First-principles data

RaLi2SiSe4 [I-42m, No. 121]
functional: MS0
formation energy: -1.3 eV per atom

cubic cadmium selenide [F-43m, No. 216]
functional: PBEsol
remark: without LO-TO splitting
highest zone-center phonon: 168 cm⁻¹
measured: zone-centre TO phonon = 169 cm⁻¹ (zincblende, 300 K)

Al5GaSbAs5 [P3m1, No. 156], (0001) biaxial strain, ε = -1.5%
functional: HSE06
remark: without LO-TO splitting
highest zone-center phonon: 399 cm⁻¹

Hf2Ta2CN [Cmmm]
functional: r2SCAN
formation energy: -0.9 eV per atom

Ca2MgNBi [P4/mmm, No. 123]
functional: PBEsol
bulk modulus: 64 GPa

B2NP [P3m1]
functional: SCAN
electron effective mass: 0.41 electron masses

Rb2AsOF5 [I4mm, No. 107]
functional: SevenNet-l3i5 (machine-learned potential)
shear modulus (Hill average): 6.42 GPa
Young's modulus (Hill average): 16.71 GPa
elastic constant C11: 22.98 GPa
elastic constant C12: 10.20 GPa
elastic constant C13: 9.73 GPa
elastic constant C33: 20.88 GPa

ruthenium dioxide [Pa-3, No. 205]
functional: MACE-MPA-0 (machine-learned potential)
remark: without LO-TO splitting
highest zone-center phonon: 529 cm⁻¹
measured: RuO2 (rutile, P42/mnm): highest zone-centre phonon = 716 cm⁻¹ (single crystal, B2g, highest of Raman-active modes only, Raman scattering)

IrLaGe3 [I4mm, No. 107]
functional: r2SCAN
density: 9.122 g/cm³
mean distance to the nearest neighbour: 2.595 Å
lattice constant a: 4.449 Å
lattice constant c: 10.10 Å
mean distance from the Ir site to its 5 nearest neighbours: 2.448 Å
measured: a = 4.434 Å (single crystal, 300 K, single-crystal X-ray diffraction)

SnLa2PbO6 [R3, No. 146]
functional: LDA
elastic constant C13: 77.32 GPa
elastic constant C33: 76.63 GPa
elastic constant C44: 42.78 GPa
Poisson's ratio (Hill average): 0.333
longitudinal speed of sound in a polycrystal: 4.427 km/s
transverse speed of sound in a polycrystal: 2.216 km/s

Sn4In2Pd3Ni3 [Imm2, No. 44]
functional: PET-OMat-S (machine-learned potential)
bulk modulus: 107 GPa

InSnRbF6 [P1, No. 1]
functional: r2SCAN
remark: doubtful
bulk modulus: 19 GPa